Calculated properties

We ran HSE06+D3(BJ) on Hf5Se9Te in P3m1 and found that its calculated E_gap is 0.0 eV. When LaPt₂Zn₂ in I4/mmm is calculated with vdW-DF2, the atomic volume is 21 Å³ per atom. When trirutile-type Li₂TiF₆ (ε_biax = +0.8% in the (100) plane) is calculated with r2SCAN meta-GGA, the atomic volume is 11 Å³ per atom. Experiment gives unstrained Li2TiF6 (P42/mnm) a volume of 10.64 Å³/atom (diffraction). When Au₂Ag₃ in I4/mmm is calculated with EAM (force field), the min. optical phonon freq. at Γ (imag. as negative) is 49.57 1/cm.